Calculated properties

compound; symmetry; system; theory; average volume per atom [Å³/atom]; measured
ordered PbS0.4Se0.4Te0.2; R3m, #160; -; HISS; 28.9; -
CuLaO; P4/nmm, #129; -; mBEEF; 20.0; -
Sn3Ni2Cu4Sb3; R32, #155; +3% (11-20) biaxial strain; HISS; 18.5; -
stannite CdCu2GeSe4; -; -; AM05; 23.5; -
HgZn2LaSi; I4mm, #107; -; HSE06; 20.5; -
rhombohedral AlLaO3; -; under uniaxial strain of +2% in the [11-20] direction; r2SCAN; 11.0; unstrained AlLaO3 (R-3c): volume 10.85 Å³/atom (diffraction)
KBr2Cl; R-3m, #166; -; r2SCANh; 45.5; -
Y4S; R-3m, #166; -; r2SCAN; 29.5; -